Q: What does DD-PBE0 give for HCFC-31 (P2₁, monoclinic) (4 GPa)?
A: The computed energy band gap is 10.29 eV.

Q: What does SevenNet-0 (machine-learned potential) give for Al₄FeMn₃ (P4/mmm, tetragonal) (biaxial ε∥ = +3%, (110) plane)?
A: The softest optical mode frequency at q = 0 (negative if unstable) is 93.66 cm⁻¹.

Q: What does HSE12s give for Rb₄CsI₂Cl₃ (Immm, orthorhombic)?
A: The compression modulus is 12 GPa.

Task: estimate the SG4 result for Ni₃Mo₃AlTi₅ (Cmm2, orthorhombic).
Answer: V/N 14.1 Å³/atom

Task: estimate the PBEsol0 result for AlAg₂BS₄ (I4̄, tetragonal) (biaxial ε∥ = +1.5%, (001) plane).
Answer: computed energy band gap 3.79 eV

Q: What does r2SCAN give for Ti₂ZrSi₂ (P4/mbm, tetragonal)?
A: The electronic DOS in a window of about ±0.2 eV centered on the Fermi energy is 0.738 states/eV per atom.

Task: estimate the HSE06 result for RuHf₂ (P4/mmm, tetragonal).
Answer: V/N 18.7 Å³/atom

Task: estimate the WC result for Zn₂AgY₃ (P3̄m1, trigonal).
Answer: electronic DOS in a window of about ±0.2 eV centered on the Fermi energy 1.007 states/eV per atom

Q: What does PBEsol give for AlNaAsH (P6₃mc, hexagonal) (under uniaxial strain of -2% in the [112̄0] direction)?
A: The elastic strain energy is 2.030 meV/atom and the uniaxial normal stress (compression negative) is -1.772 GPa.

Task: estimate the MACE-MPA-0 (machine-learned potential) result for AlInYLa (F4̄3m, cubic).
Answer: compression modulus 54 GPa

Q: What does PET-OMat-S (machine-learned potential) give for ordered ZnSe₀.₅Te₀.₅ (I4̄2d, tetragonal)?
A: The GH is 23.59 GPa, the Hill-averaged Young's modulus is 60.79 GPa, the stiffness matrix element C11 is 67.62 GPa, the stiffness matrix element C12 is 37.66 GPa, the stiffness matrix element C13 is 38.38 GPa and the stiffness matrix element C33 is 67.51 GPa.

Q: What does r2SCAN give for Ba2TiOS3 (Immm) (remark: doubtful)?
A: The average ε∞ is 7.153 and the mean long-wavelength refractive index is 2.674.

Task: estimate the PBEsol result for Sc4Co (I4/m) (+1% biaxial strain in the (100) plane).
Answer: softest optical mode frequency at q = 0 (negative if unstable) 82.93 cm⁻¹

Q: What does rVV10 give for CuS₂Cl (C222₁, orthorhombic) (remark: doubtful)?
A: The directionally averaged hole effective mass (harmonic mean) is 1.250 m0.

Q: What does PBEsol give for BaSiN2 (I-42d) (+2.4% biaxial strain in the (110) plane, other dimensions held)?
A: The static εr is 32.4.

Q: What does r2SCAN give for zinc-blende indium(III) nitride (biaxial ε∥ = -4.5%, (110) plane)?
A: The V/N is 14.8 Å³/atom.
Experiment gives unstrained InN (P63mc) a volume of 15.39 Å³/atom (diffraction).

Task: estimate the r2SCAN result for Al₄GeHfO₁₀ (Amm2, orthorhombic).
Answer: softest optical mode frequency at q = 0 (negative if unstable) 107.3 cm⁻¹, average ε∞ 3.282 and mean long-wavelength refractive index 1.812

Q: What does r2SCAN give for TiHg₂Se₂S₂ (Fmm2, orthorhombic)?
A: The directionally averaged hole effective mass (harmonic mean) is 0.624 m0.

Task: estimate the PBEsol result for LiAuZr (I4mm, tetragonal).
Answer: computed energy band gap 0.00 eV

Q: What does r2SCAN give for ordered Mg₀.₇₅Cd₀.₂₅O (Cmmm, orthorhombic) (10 GPa)?
A: The d_max from Cd to its first coordination shell is 2.245 angstrom and the (V − V0)/V0 is -5.343 %.

Q: What does HSEsol give for Al₇InN₅AsP₂ (Pm, monoclinic)?
A: The CBM effective mass is 0.30 m0.

Q: What does r²SCAN+D3(BJ) give for AgCuGa2O4 (P-6m2) (at 3 GPa)?
A: The V/N is 11.3 Å³/atom.

Q: What does HSE06 give for rock-salt HfC (Fm-3m)?
A: The electronic DOS in a window of about ±0.4 eV centered on the Fermi energy is 0.082 states/eV per atom.

Task: estimate the SevenNet-l3i5 (machine-learned potential) result for Ni₂W₃Ta (Fmm2, orthorhombic) (remark: without LO-TO splitting).
Answer: top zone-centre optical mode 332 cm⁻¹

Q: What does SCAN+rVV10 give for alpha-Ta2C (P-3m1) (+0.8% biaxial strain in the (11-20) plane) (remark: doubtful)?
A: The ⟨vF⟩ is 4.358 10⁵ m/s.

Q: What does HSE06 give for ZnCa₃O₄ (I4/mmm, tetragonal)?
A: The computed energy band gap is 4.21 eV.

Q: What does r2SCAN give for ordered Sc₂Se₁.₇₅S₁.₂₅ (C2, monoclinic)?
A: The computed energy band gap is 1.06 eV.

Task: estimate the SevenNet-l3i5+D3(BJ) (machine-learned potential) result for Ruddlesden-Popper ZrBa₂O₄ (I4/mmm, tetragonal).
Answer: V/N 17.2 Å³/atom
Experiment gives it a volume of 17.16 Å³/atom (diffraction).

Task: estimate the HSE12s result for W2SeS2Te (Cm) (+0.5% uniaxial strain along [001]).
Answer: computed energy band gap 0.71 eV

Task: estimate the PBEsol0 result for CdGa2Se2 (R-3m).
Answer: V/N 26.5 Å³/atom

Task: estimate the rVV10 result for InGeO₃ (P3̄1m, trigonal).
Answer: formation energy -1.58 eV per atom

Q: What does HSE06 give for TaLiTe₂ (P6₃/mmc, hexagonal)?
A: The V/N is 22.3 Å³/atom.